Simulation summary

compound & space group & system & theory & remark & result & experimental value \\
\hline
Ga2 Hf1 Zr3 & Fmm2 & - & MACE-MPA-0 (machine-learned potential) & - & bulk modulus 99 GPa & - \\
Al1 Cu1 Ni1 Zr1 & F-43m & - & r²SCAN & - & lattice constant a 6.139 Å; density 6.902 g/cm³; mean distance to the nearest neighbour 2.658 Å & - \\
Al1 Cu1 In1 Li1 S2 Te2 & P1 & - & HSE06 & - & calculated band gap 2.26 eV & - \\
C4 Ti1 V4 & I4/m & - & HSE06 & without LO-TO splitting & top optical phonon 781 cm-1 & - \\
Ca1 Fe1 O1 S1 & P2₁ & -1.2% biaxial strain in the (100) plane & PBEsol & - & net moment 0.00 μB/atom & - \\
Ca1 Lu1 Se2 & R-3m & - & BEEF-vdW & - & energy of formation -1.76 eV/atom & - \\
α-Sn & Fd-3m & +2.4% biaxial strain in the (001) plane & GFN1-xTB (tight binding) & - & volume 34.9 Å³/atom & unstrained Sn (Fd-3m): volume = 34.19 Å³/atom (diffraction) \\
chalcopyrite-type ZnSiP₂ & - & +2% biaxial strain in the (100) plane & r²SCAN & - & lattice constant c 10.66 Å; density 3.345 g/cm³; mean distance to the nearest neighbour 2.295 Å; shortest distance from Si to its first shell of neighbours 2.266 Å; longest distance from Si to its first shell of neighbours 2.272 Å; strain normal to the (100) plane -1.744 % & unstrained ZnSiP2 (I-42d): density = 3.39 g/cm³ (X-ray); unstrained ZnSiP2 (chalcopyrite, I-42d): a = 5.4, c = 10.441 Å (298 K) \\